We ran HSE06 on SrTiF5 [P21/c] and found that its theoretical lowest direct bandgap is 3.31 eV.

We ran HSE06 on TlCuO [I-4m2] and found that its theoretical lowest direct bandgap is 1.69 eV, its theoretical electronic band gap Eg with SOC included is 1.30 eV and its theoretical smallest same-k valence-to-conduction gap with SOC is 1.58 eV.

When In3PO4 [P63] is calculated with HSE06, the theoretical lowest direct bandgap is 2.20 eV and the theoretical electronic band gap Eg with SOC included is 1.16 eV.

When NaEuSiO4 [Pnma] is calculated with HSE06, the theoretical lowest direct bandgap is 3.42 eV.

When Ba3In2As4 [Pnnm] is calculated with HSE06, the theoretical lowest direct bandgap is 0.72 eV and the theoretical electronic band gap Eg with SOC included is 0.68 eV.

When elpasolite Cs2LiYCl6 [Fm-3m] is calculated with HSE06, the theoretical lowest direct bandgap is 6.33 eV and the theoretical electronic band gap Eg with SOC included is 6.29 eV. Experimentally, it has a band gap of 7.5 eV (estimate from optical spectroscopy).

When CaVO2(PO4) [P21/c] is calculated with HSE06, the theoretical lowest direct bandgap is 4.03 eV and the theoretical electronic band gap Eg with SOC included is 3.94 eV.

When C8H6Cl2O2 [P-1] is calculated with HSE06, the theoretical lowest direct bandgap is 4.54 eV and the theoretical electronic band gap Eg with SOC included is 4.36 eV.

When pyrochlore Tb2Sn2O7 is calculated with HSE06 (remark: 4f levels left out), the theoretical lowest direct bandgap is 4.54 eV, the theoretical electronic band gap Eg with SOC included is 4.52 eV and the theoretical smallest same-k valence-to-conduction gap with SOC is 4.52 eV.

We ran HSE06 on LiUO2(AsO4)·4H2O [P4/n] and found that its theoretical lowest direct bandgap is 5.02 eV, its theoretical electronic band gap Eg with SOC included is 4.62 eV and its theoretical smallest same-k valence-to-conduction gap with SOC is 4.64 eV.

When PbTe5O11 [C2/c] is calculated with HSE06, the theoretical lowest direct bandgap is 4.36 eV, the theoretical electronic band gap Eg with SOC included is 4.21 eV and the theoretical smallest same-k valence-to-conduction gap with SOC is 4.21 eV.

We ran HSE06 on BaCuBr3 [P21/c] and found that its theoretical lowest direct bandgap is 4.13 eV and its theoretical electronic band gap Eg with SOC included is 4.12 eV.

When C10H7Cl2NO [P-1] is calculated with HSE06, the theoretical lowest direct bandgap is 3.36 eV and the theoretical electronic band gap Eg with SOC included is 3.31 eV.

We ran HSE06 on Cs2ThBr4Cl2 [C2/m] and found that its theoretical lowest direct bandgap is 5.27 eV, its theoretical electronic band gap Eg with SOC included is 5.19 eV and its theoretical smallest same-k valence-to-conduction gap with SOC is 5.19 eV.

When V2O3F3 [P1] is calculated with r2SCAN+U, the theoretical lowest direct bandgap is 1.48 eV.

When K2SnTe3 [Cmce] is calculated with HSE06, the theoretical lowest direct bandgap is 1.65 eV, the theoretical electronic band gap Eg with SOC included is 1.47 eV and the theoretical smallest same-k valence-to-conduction gap with SOC is 1.47 eV.